| Formula | Space group | System | expt. | Functional | Remark | Result |
|---|---|---|---|---|---|---|
| NaNi2O4 | P21/m | - | - | r²SCAN+U | - | E$_{form}$ -1.15 eV/atom |
| cubic TaVCo$_{2}$ intermetallic | Fm$\bar{3}$m | - | - | DFT-r2SCAN | - | E$_{form}$ -0.19 eV/atom |
| Li3BF2 | P-6m2 | - | - | r²SCAN+rVV10 | - | magnetic moment 0.00 μB per atom |
| TeO2 | Fdd2 | - | TeO2 (P41212): volume = 14.66 Å³/atom (diffraction) | r²SCAN+rVV10 | - | volume per atom 15.4 A^3/atom |
| CuAu-ordered GaAlAs2 | P-4m2 | - | - | r²SCAN+rVV10 | - | volume per atom 22.6 A^3/atom |
| rhombohedral cadmium chromium fluoride CdCrF$_{6}$ | R$\bar{3}$ | - | - | DFT-r2SCAN | - | modulus of rigidity 17 GPa; Young's modulus 42 GPa |
| orthorhombic zinc tungsten nitride Zn$_{3}$WN$_{4}$ | Pmn2$_{1}$ | - | - | DFT-r2SCAN | - | volume per atom 12.2 A^3/atom |
| PbTaF7 | P21/m | - | - | DFT-r2SCAN | - | ρ$_{calc}$ 7.12 g/cc; energy above the convex hull of competing phases -83 meV atom⁻¹; atomization energy per atom 5.13 eV/atom |
| hexagonal samarium zirconium antimonide Sm$_{3}$ZrSb$_{5}$ | P6$_{3}$/mcm | - | - | DFT-PBEsol | - | Hubbard-I promotion energy of an f electron into empty conduction states 6.1 eV |
| cubic V$_{6}$PdHg intermetallic | Pm$\bar{3}$ | double counting: fixed, kelvin: 600 | - | PBEsol+DMFT at 600 K with a fixed double counting, paramagnetic | - | band gap of the paramagnetic state from DMFT 0.0 eV; correlation-induced mass enhancement calculated with DMFT 1.5; electronic specific heat coefficient γ per formula unit from dynamical mean-field theory 69.0 mJ/(mol K²); largest long-lived local moment along one axis in paramagnetic DMFT 0.5 μB; largest DMFT instantaneous on-site magnetic moment (z component) 2.02 μB |
| orthorhombic vanadium technetium fluoride VTcF$_{7}$ | Cmmm | - | - | r²SCAN+U | - | ρ$_{calc}$ 3.86 g/cc; energy above the convex hull of competing phases 30 meV atom⁻¹ |
| trigonal potassium terbium arsenide K$_{3}$TbAs$_{2}$ | P$\bar{3}$m1 | - | - | r²SCAN+rVV10 | - | E$_{form}$ -0.61 eV/atom |
| tetragonal copper oxide Cu$_{4}$O$_{3}$ | I4$_{1}$/amd | - | ordered moment = 0.46 μB (for Cu, on Cu²⁺, the only magnetic site, by neutron diffraction, on a natural single crystal) | DFT-r2SCAN | - | site magnetic moment (max.) 0.57 μB; saturation magnetization 0.00 T; magnetic energy difference ΔE = E$_{other}$ − E$_{FM}$ (lowest-energy other order) -31 meV per magnetic atom |
| monoclinic uranyl selenite (UO$_{2}$(SeO$_{3}$)) | P2$_{1}$/m | - | - | r²SCAN+rVV10 | - | V$_{avg}$ (vs. Li, lower cutoff 0.05 V) 1.56 V; specific capacity for lithium down to 0.05 V 810 mAh/g; volume expansion on discharge to 0.05 V vs. Li metal 84 % |
| hexagonal Sc$_{2}$Al intermetallic | P$\bar{6}$2m | - | - | DFT-r2SCAN | the magnetic order is undecided | magnetic moment 0.35 μB per atom |
| cubic lanthanum rhodium telluride LaRhTe | F$\bar{4}$3m | - | - | DFT-r2SCAN | - | calculated direct band gap 1.17 eV |